DFT results

Within N12, As at the Pd position in pyrite-type palladium diselenide (1/8 substitution) is found to have a substitution energy of 1.15 eV.

A (11-20) film of Zr2WVC4 (about 8 Å thick, with Ta for the outermost Zr) was studied in PBEsol (remark: doubtful: the cells may differ in a second way, such as a distortion that only some of them made, so their differences needn't come from the stated change), where its work function equals 4.22 eV.

The (100) surface of PdGeBi [C2/m] (8.8 Å film) was studied in HISS, where its density of states within about 0.2 eV of the Fermi level equals 0.286 states/eV per atom.

Within PBEsol, a neutral C interstitial in ScZnGaAl [Pmmm] (32-atom cell) is found to have a density of states within about 0.4 eV of the Fermi level of 0.312 states/eV per atom.

The (110) surface of CdO [I4/mcm] (10.8 Å film) was studied in r2SCAN, where its surface energy equals 0.70 J/m². Experimentally, CdO (Fm-3m) has a mean surface energy of 0.5 J/m² (rough surface enthalpy from heat of dissolution of powder, heat of solution calorimetry).

Cu at the Mg position in Bi5 La3 Mg1 [P6_3/mcm] (1/4 substitution) was studied in r2SCAN, where its density of states within about 0.4 eV of the Fermi level equals 0.573 states/eV per atom.

Sb at the Se position in H2 I1 Li1 Se1 [Pmma] (1/8 substitution) was studied in vdW-DF2 (remark: doubtful: it includes the strain energy of another functional's geometry), where its substitution energy equals 1.63 eV.

Ag1 In1 O8 S2 [C2/m] was studied in r2SCAN, where its mean electron effective mass equals 0.49 electron masses.

Within PBEsol, Cu2 Hf1 Te3 [C2/m] is found to have a volume of 23.8 Å³ per atom. When it is measured, the volume is 24.42 Å³/atom (diffraction).

Br3 Cl1 Co4 Se4 [P1] was studied in r2SCAN+rVV10, where its mean distance from Cl to its 3 nearest neighbours equals 2.378 Å.

A neutral Se vacancy (site 1 of 6) in Hf4 S1 Se6 Te1 [P3m1] (vs. pure elements, 36 atoms/cell) was studied in MS-PBEl (remark: doubtful: it includes the strain energy of another functional's geometry), where its formation energy equals 3.18 eV.

Fr3FeF6 [Fm-3m] was studied in r2SCAN (remark: doubtful), where its mean electron effective mass equals 7.52 electron masses.

Within PET-MAD-S 1.6 (machine-learned potential), Pb2 Se2 Sr1 Te1 [Imm2] is found to have a highest zone-centre vibration of the computed cell of 141.2 cm⁻¹ and an energy of mixing from SrPb2Te3 and SrPb2Se3 in the Immm structure of 17.06 meV/atom.

S at the Se position in P3 Se2 Te1 Y6 [P-1] (1/6 substitution) was studied in SCAN+rVV10, where its density of states within about 0.4 eV of the Fermi level equals 0.316 states/eV per atom.

Within r2SCAN, Al4 Fe1 Mn8 V3 [Pm-3m] (remark: doubtful) is found to have a density of states within about 0.4 eV of the Fermi level of 0.462 states/eV per atom, a spin polarisation near the Fermi level of 16.00 %, a largest spin moment on one atom of 3.252 μB and an energy of mixing from Mn2FeAl and Mn2VAl in the Fm-3m structure of -1.753 meV/atom.

The (10-10) surface of Sc2ZrAl6 [P6/mmm] (6.6 Å film) was studied in SG4 (remark: doubtful: it includes the strain energy of another functional's geometry), where its surface energy equals 1.51 J/m².

Al2 As1 B1 P2 [I-4m2] was studied in PBEsol (remark: without LO-TO splitting), where its highest zone-center phonon frequency equals 629 cm⁻¹.

Al5 As6 Ga1 In2 Sb2 [Fmm2] was studied in LDA (remark: doubtful: it includes the strain energy of another functional's geometry), where its formation energy equals -0.31 eV per atom.

Fe1 Ge2 Mn1 Y1 [I-4m2] was studied in HSE06, where its computed band gap equals 0.00 eV.

A (110)-oriented surface of Au5 Pt4 [I4/mmm] (18.1-Å-thick slab) was studied in r2SCAN, where its mean distance to the nearest neighbour equals 2.805 Å, its distance between the film's outermost nuclei equals 16.53 Å and its shortest distance between two atoms equals 2.762 Å.

Te at the Cl position in Cl6 Nb1 Rb2 [Fm-3m] (1/24 substitution) was studied in PBEsol, where its density of states within about 0.4 eV of the Fermi level equals 0.676 states/eV per atom.

A thin film exposing the (11-20) face of Cl6 Ge1 Sc1 Tl1 (film thickness ~10 Å, plane indexed on the ordered lattice, I replacing the outermost Cl atoms) was studied in N12-SX, where its ionization potential equals 6.99 eV.

C40 TaSi2 [P6422] was studied in r2SCAN+SOC, where its density of states within about 0.4 eV of the Fermi level equals 0.286 states/eV per atom.

Within PBEsol, Al2 Ni2 Ru3 Ti3 [Amm2] is found to have a lowest optical phonon at the zone centre (negative if imaginary) of 94.75 cm⁻¹.

Cd8S6TeSe [Pm] was studied in PET-MAD-S 1.6 (machine-learned potential), where its bulk modulus equals 55 GPa.

Within r2SCAN+D3(BJ)+SOC, a neutral Pt-on-Ir antisite in CaIrPtSi2 [P4/nmm] (30-atom cell) is found to have a density of states within about 0.4 eV of the Fermi level of 0.336 states/eV per atom.

Al1 Pt4 Si3 Sr2 [P-4m2] was studied in HSE06, where its density of states within about 0.4 eV of the Fermi level equals 0.437 states/eV per atom.

Ni at the Al position in Ag5 Al2 Au5 [C2/m] (1/6 substitution) was studied in PBEsol, where its density of states within about 0.4 eV of the Fermi level equals 0.310 states/eV per atom.

Within mBEEF, ordered PbSe0.4Te0.6 [I4/mmm] (remark: doubtful: it includes the strain energy of another functional's geometry) is found to have a formation energy of -0.45 eV per atom.

Within r2SCAN+rVV10, Cs1 S2 Sc1 [P6_3/mmc] is found to have a volume of 25.4 Å³ per atom.

A neutral Hf vacancy in ordered Hf0.5Ti0.5N [R-3m] (vs. pure elements, 28 atoms/cell) was studied in r2SCAN+SOC, where its formation energy equals 1.72 eV.

Within PBEsol, Ca4InSb [P4/mmm] is found to have a bulk modulus of 31 GPa.